{"formula": "wurtzite indium(III) antimonide", "xc": "DFT (PBEsol)", "formation enthalpy [eV per atom]": -0.06, "experiment": "InSb (F-43m): formation enthalpy -30.5 kJ/mol"}
{"formula": "Sr2TiMnO6", "sg": "P4/mmm", "xc": "DFT (PBEsol)", "remark": "not the ground state", "formation enthalpy [eV per atom]": -2.84}
{"formula": "AlGaO3", "sg": "R3c", "xc": "MS2", "remark": "doubtful: it includes the strain energy of another functional's geometry", "formation enthalpy [eV per atom]": -2.48}
{"formula": "HfZrNb2O8", "sg": "P422", "xc": "MACE-MPA-0 (machine-learned potential)", "formation enthalpy [eV per atom]": -3.02}
{"formula": "TlGa3Ge4Te4", "sg": "Cm", "case": "nanosheet, 1 layer", "xc": "PET-OMat-S+D3(BJ) (machine-learned potential)", "formation enthalpy [eV per atom]": -0.10}
{"formula": "Mo4Se7S", "sg": "R3m", "case": "sheet, 1 layer", "xc": "LAK", "remark": "doubtful: it includes the strain energy of another functional's geometry", "formation enthalpy [eV per atom]": -0.67}
{"formula": "CoCuAl2", "sg": "P4/mmm", "xc": "DFT (r2SCAN)", "remark": "doubtful: it includes the strain energy of another functional's geometry", "formation enthalpy [eV per atom]": -0.40}
{"formula": "Fe3NiSb7As", "sg": "Pm", "xc": "DFT (PBE)", "formation enthalpy [eV per atom]": -0.08}
{"formula": "Ga4Te2SeS", "case": "nanosheet", "xc": "PET-OMAD-S+D3(BJ) (machine-learned potential)", "formation enthalpy [eV per atom]": -0.30}
{"formula": "HfWN2O2", "sg": "C2/m", "xc": "DFT (PBEsol)", "remark": "doubtful", "formation enthalpy [eV per atom]": -1.80}
{"formula": "TiPdSi2", "sg": "Pmn21", "xc": "DFT-LDA", "remark": "doubtful: it includes the strain energy of another functional's geometry", "formation enthalpy [eV per atom]": -0.59}
{"formula": "ZrTiGe2Si2", "sg": "F222", "xc": "DFT (PBEsol)", "formation enthalpy [eV per atom]": -0.58}
{"formula": "ZrSi3O8", "sg": "Fmm2", "xc": "DFT (r2SCAN)", "remark": "doubtful: it includes the strain energy of another functional's geometry", "formation enthalpy [eV per atom]": -3.12}
{"formula": "Pt2CoNi5", "sg": "Immm", "xc": "MACE-MPA-0 (machine-learned potential)", "formation enthalpy [eV per atom]": -0.03}
{"formula": "theta-Al2O3", "sg": "C2/m", "xc": "AM05", "remark": "doubtful: it includes the strain energy of another functional's geometry", "formation enthalpy [eV per atom]": -2.92, "experiment": "Al2O3 (corundum, R-3c): formation enthalpy -3.4735 eV/atom (single crystal, 298.15 K, combustion calorimetry)"}
{"formula": "Ni2Cu3", "sg": "C2/m", "xc": "DFT (PBE)", "formation enthalpy [eV per atom]": 0.02}